We ran r2SCAN meta-GGA on MgSr$_2$TeO$_6$ (C2/m, No. 12) and found that its static dielectric constant is 14.4. We ran HSE06 hybrid DFT on NiTiGe (P$\bar{6}$2m, No. 189) and found that its density of states within about 0.2 eV of the Fermi level is 0.353 states/eV per atom. We ran PET-MAD-S 1.6+D3(BJ) (machine-learned potential) on ScKS$_2$ (P$\bar{3}$m1, No. 164) and found that its elastic constant C44 is 29.41 GPa, its Poisson's ratio (Hill average) is 0.231, its longitudinal speed of sound in a polycrystal is 6.016 km/s, its transverse speed of sound in a polycrystal is 3.560 km/s and its elastic Debye temperature is 414.1 K. When CsGeSbBr6 (P312) is calculated with DFT-LDA, the mean electron effective mass is 0.63 m_e. We ran BLYP on Na2ZrF6 (P-62m) and found that its volume is 12.1 Å³/atom. When Na2ZrF6 (P21/c) is measured, the volume is 13.34 Å³/atom (diffraction). We ran TM on Ag$_2$BaTe$_2$ (I4/mmm, No. 139) and found that its volume is 28.1 Å³/atom. When AgCu$_3$Ca$_8$ (P422, No. 89) is calculated with r2SCAN meta-GGA (remark: doubtful), the density of states within about 0.4 eV of the Fermi level is 0.738 states/eV per atom. We ran DFT (PBEsol) on Cd4SSe2Te (Amm2) and found that its shear modulus (Hill average) is 15.27 GPa, its Young's modulus (Hill average) is 41.59 GPa, its Poisson's ratio (Hill average) is 0.362, its longitudinal speed of sound in a polycrystal is 3.562 km/s, its transverse speed of sound in a polycrystal is 1.658 km/s and its elastic Debye temperature is 181.6 K. We ran BEEF-vdW on ordered MgS$_{0.2}$Se$_{0.8}$ (I4/mmm, No. 139) (-0.75% biaxial strain in the (001) plane) and found that its volume is 20.3 Å³/atom. We ran DFT (PBEsol) on Cu$_2$AgI$_4$ (P$\bar{4}$2m, No. 111) (-1.2% biaxial strain in the (001) plane) (remark: doubtful: the average over energy may be far from the value at the Fermi level itself, and can even change the other way) and found that its density of states within about 0.2 eV of the Fermi level is 0.698 states/eV per atom. When BaSeI (Immm, No. 71) (on the lattice of BaTeI) is calculated with HSE06 hybrid DFT, the calculated smallest direct gap is 3.127 eV. We ran HSE06 hybrid DFT on ordered In$_{0.75}$Ga$_{0.25}$P$_{0.5}$As$_{0.5}$ (Amm2, No. 38) and found that its calculated smallest direct gap is 0.773 eV. We ran DFT (PBEsol) on SnCoMg$_2$ (P6$_3$/mmc, No. 194) (+2% uniaxial strain along [11-20]) and found that its density of states within about 0.2 eV of the Fermi level is 0.595 states/eV per atom, its energy relative to the unstrained cell is 2.887 meV/atom and its uniaxial stress, positive in tension is 2.371 GPa. When CuTaTi (P4/nmm, No. 129) is calculated with GAM, the volume is 16.1 Å³/atom. We ran DFT (PBEsol) on Ir6SiGe (I-42m) and found that its bulk modulus is 322 GPa. When GaLaOSe$_2$ (Aem2, No. 39) is calculated with PBE0, the calculated band gap is 2.77 eV. We ran DFT (PBEsol) on HfZrSn (I4mm) (on the lattice of HfNbSn) and found that its phonon-limited resistivity at 300 K is 42.7 μΩ cm. When Be$_4$Te$_3$O (P$\bar{4}$3m, No. 215) is calculated with DFT (PBEsol), the bulk modulus is 78 GPa. When Ir2SnPb3 (Pn-3m) is calculated with DFT (PBEsol), the lowest optical phonon at the zone centre (negative if imaginary) is 48.12 cm⁻¹. We ran HSE06 hybrid DFT on ScLa$_5$O$_9$ (Cm, No. 8) and found that its density is 6.138 g/cm³, its mean distance to the nearest neighbour is 2.259 Å, its lattice constant a is 13.60 Å, its lattice constant b is 3.964 Å, its lattice constant c is 9.325 Å and its β of the conventional cell is 108.0 °. When Ba2MgCd3Ge4 (C222) is calculated with HSE06 hybrid DFT (remark: doubtful), the density of states within about 0.2 eV of the Fermi level is 0.231 states/eV per atom. We ran PET-OMAD-S (machine-learned potential) on TaZrSi (P4/nmm, No. 129) and found that its elastic constant C11 is 176.7 GPa, its elastic constant C12 is 184.5 GPa, its elastic constant C13 is 86.44 GPa, its elastic constant C33 is 302.4 GPa and its elastic constant C44 is 81.05 GPa. We ran DFT (PBEsol) on InV$_2$Hf$_3$ (Cmmm, No. 65) and found that its longitudinal speed of sound in a polycrystal is 3.818 km/s, its transverse speed of sound in a polycrystal is 1.751 km/s and its elastic Debye temperature is 221.7 K. When AlGaNP (P$\bar{4}$m2, No. 115) is calculated with optB88-vdW (remark: doubtful: it includes the strain energy of another functional's geometry), the formation energy is -0.66 eV/atom.